First-principles data

DFT (r2SCAN) predicts that the (10-14) surface of SrMg2Mo3O12 (R-3c) has a surface formation energy of 0.39 J/m^2.
Boltzmann equation in r2SCAN gives KNbO2 (P63/mmc) (temperature: 300) a directionally averaged lattice thermal conductivity κ$_L$ at room temperature from the r2SCAN phonon BTE of 27.56 W/(m K), a minimum over directions of the r2SCAN lattice thermal conductivity (LTC) at room temperature of 10.08 W/(m K), a r2SCAN anisotropy ratio (max/min) of the lattice thermal conductivity κ$_L$ at room temperature of 3.6, a mean phonon Γ/ω (r2SCAN, 300 K) of 0.7 % and a Wigner coherence term as a fraction of the total lattice thermal conductivity at room temperature (r2SCAN, Boltzmann transport) of 0.00 %.
DFT (r2SCAN) gives monoclinic Mo$_2$O (C2/m) a V/N of 12.2 Å^3/atom.
DFT (r2SCAN) gives monoclinic ZnSnO$_2$ (C2/m) a maximum directional lattice thermal conductivity at room temperature from the Boltzmann transport equation with r2SCAN of 3.32 W/(m K).
DFT (r2SCAN) predicts that the (10-10) surface of BeWN2 (P63mc) has a surface formation energy of 2.49 J/m^2.
r2SCAN+rVV10 predicts that Be5Te4Se (R3m) has a G-modulus of 45 GPa and a Young's modulus of elasticity of 109 GPa.
HISS predicts that orthorhombic MgGaON (Pca2$_1$) has a theoretical HISS band gap of 4.25 eV and a theoretical difference between the lowest direct and fundamental band gaps (E$_{dir}$ − E$_g$) in HISS of 0.02 eV.
DFT (r2SCAN) predicts that hexagonal MgTe (P-6m2) has an enthalpy of formation of -0.73 eV atom⁻¹. In the lab, MgTe (phase not stated) shows a formation enthalpy of -50 kcal/mol, or -1.08 eV/atom (298 K).
linear response in PBEsol predicts that orthorhombic Tc$_9$Ni (Amm2) has a λ$_e$-ph of 0.86.
DFT (r2SCAN) gives the (103) surface of NiGa4Al5 (P4/mmm) (no spin) an electron work function of 4.26 eV.
DFT (r2SCAN) gives stannite CuZn$_2$GaSe$_4$(1 0 1) a surface formation energy of 0.52 J/m^2.
DFT (r2SCAN) predicts that tetragonal Ba$_3$HfNb$_4$O$_{15}$ (P4bm) has a high-frequency relative permittivity of 4.93, a lowest zone-centre optical mode frequency of 15 cm-1, a wavenumber of the highest vibrational mode at the Brillouin zone center with TO–LO splitting of 881 cm-1 and a mean polar phonon frequency of 16 cm-1.
DFT (r2SCAN) gives orthorhombic MgAl$_2$SiAs$_4$ (Pmn2$_1$) a D$_{calc}$ of 3.64 g cm⁻³, a signed distance to the hull of all other phases (positive above) of 9 meV per atom and an atomisation energy per atom of 3.65 eV atom⁻¹.
DFT (r2SCAN) gives the (101) surface of LaIrSb3 (Pbcm) a surface formation energy of 0.92 J/m^2.
DFT (r2SCAN) gives cubic TiMn$_3$ (Fm-3m) a magnetization M of 0.22 μ_B/atom.
r2SCAN+U gives orthorhombic TiV$_2$O$_4$ (Pnma) a bulk modulus of 119 GPa.
hybrid DFT (HSE06) gives Cs4ZnSnBi2Te2 (C2) an enthalpy of formation of -0.64 eV atom⁻¹.
Boltzmann equation in r2SCAN gives orthorhombic BeAl$_2$TiO$_6$ (Pnma) (temperature: 600) a mean phonon Γ/ω at 600 K (r2SCAN BTE) of 2.00 % and a Wigner coherence term as a fraction of the total lattice thermal conductivity at 600 K (r2SCAN, Boltzmann transport) of 19.00 %.
DFT (r2SCAN) predicts that tetragonal MgSnP$_2$ (I-42d) has a D$_{calc}$ of 3.40 g cm⁻³, a signed distance to the hull of all other phases (positive above) of -10 meV per atom and an atomisation energy per atom of 3.35 eV atom⁻¹.
ensemble Monte Carlo (on r2SCAN's valleys corrected by HSE06) gives trigonal PbAs$_2$O$_6$ (P-31m) (bands: hse06, direction: fastest, kelvin: 300, field: 100, length: 50) an average electron velocity over the first 50 nm at 100 kV/cm of 0.65 10⁷ cm/s and a Monte Carlo electron mobility along the field of 83 cm²/(V s).
r2SCAN+rVV10 gives orthorhombic Hg$_2$ZnAs$_2$ (P2$_1$2$_1$2$_1$) a magnetization M of 0.00 μ_B/atom.
Boltzmann equation in r2SCAN gives Li2Ti2CoIrSi2 (I-42d) (temperature: 300) a directionally averaged lattice thermal conductivity κ$_L$ at room temperature from the r2SCAN phonon BTE of 11.69 W/(m K), a minimum principal component of κ$_{ph}$(300 K) from the BTE at the r²SCAN level of 11.59 W/(m K), a max/min LTC anisotropy at room temperature (DFT-r2SCAN + BTE) of 1.01 and a mean phonon Γ/ω at room temperature (r2SCAN BTE) of 0.50 %.
r2SCAN+rVV10 predicts that tetragonal CsPbF$_3$(2 0 1) (P4mm) has a surface formation energy of 0.26 J/m^2.
hybrid DFT (HSE06) predicts that hieratite (K$_2$SiF$_6$) has a theoretical E$_g$ (direct) of 9.93 eV. Measurements on it find an optical gap of 9.6 eV (powder, 7.3 K, exciton peak in synchrotron VUV luminescence excitation spectrum).